Calculated properties

Within DFT-LDA, Sc$_{2}$InN$_{3}$ [I4/mmm] (remark: doubtful) is found to have a hole effective mass (harmonic mean over directions) of 0.484 mₑ. Within DFT (PBEsol), BaCO$_{3}$ [R3m] (+4.5% [0001] uniaxial strain) (remark: doubtful) is found to have a hole effective mass (harmonic mean over directions) of 2.364 mₑ. Within r2SCAN+D3(BJ), rock-salt BaS [Fm-3m] (-0.5% biaxial strain in the (001) plane) is found to have a hole effective mass (harmonic mean over directions) of 0.586 mₑ, an E$_{strain}$ of 0.796 meV per atom and an average in-plane normal stress (+ tensile, − compressive) of -0.608 GPa. Al2BP3 [I-4m2] (-1% uniaxial strain along [100]) was studied in DFT-LDA, where its hole effective mass (harmonic mean over directions) equals 0.337 mₑ. Within DFT (PBEsol), GaSb (P = 4 GPa) is found to have a hole effective mass (harmonic mean over directions) of 0.066 mₑ, a shear modulus (VRH average) of 33.24 GPa, an E$_{Hill}$ of 86.25 GPa, an elastic constant C$_{11}$ of 100.9 GPa and an elastic constant C$_{12}$ of 55.97 GPa. In the lab, GaSb (F-43m) at ambient pressure shows a hole mass of 0.06 m_e (smallest effective mass), a shear modulus of 34.2 GPa (isotropic average of measured elastic constants), a Young's modulus of 85 GPa (polycrystal, 298 K) and a C12 of 40.2 GPa. In the lab, GaSb (cubic, F-43m) at ambient pressure shows a C11 of 88.5 GPa (298 K). ZnSe was studied in DFT (PBE), where its hole effective mass (harmonic mean over directions) equals 0.234 mₑ. When it is measured, the hole mass is 0.6 m_e (zincblende). Within DFT (PBEsol), rock-salt BaO [Fm$\bar{3}$m] is found to have a hole effective mass (harmonic mean over directions) of 0.962 mₑ, a shear modulus (VRH average) of 37.63 GPa, an E$_{Hill}$ of 97.27 GPa, an elastic constant C$_{11}$ of 136.1 GPa and an elastic constant C$_{12}$ of 49.07 GPa. In experiments on BaO (Fm-3m), the shear modulus is 36.7 GPa, the C11 is 125.7 GPa (single crystal, 293 K, ultrasonic) and the C12 is 48.1 GPa (single crystal, 293 K, ultrasonic). CdCl2-type CdBr$_{2}$ was studied in r2SCAN+D3(BJ) (remark: doubtful), where its hole effective mass (harmonic mean over directions) equals 1.225 mₑ. ScAl$_{2}$N$_{3}$ [P3m1] (keeping the GaAl$_{2}$N$_{3}$ lattice) was studied in DFT (PBE), where its hole effective mass (harmonic mean over directions) equals 1.742 mₑ. Within r2SCAN meta-GGA, cristobalite-like BPO$_{4}$ (+1.5% biaxial strain in (001), no Poisson relaxation) (remark: doubtful) is found to have a hole effective mass (harmonic mean over directions) of 3.692 mₑ. Within DFT (PBEsol), CsSnAs [P6$_{3}$mc] is found to have a hole effective mass (harmonic mean over directions) of 0.253 mₑ, a shear modulus (VRH average) of 15.98 GPa, an E$_{Hill}$ of 39.95 GPa, an elastic constant C$_{11}$ of 47.65 GPa and an elastic constant C$_{12}$ of 18.39 GPa. BN [F-43m] (-1% biaxial strain in the (111) plane) was studied in non-SCC DFTB (tight binding), where its hole effective mass (harmonic mean over directions) equals 0.632 mₑ, its E$_{strain}$ equals 3.001 meV per atom and its average in-plane normal stress (+ tensile, − compressive) equals -7.805 GPa.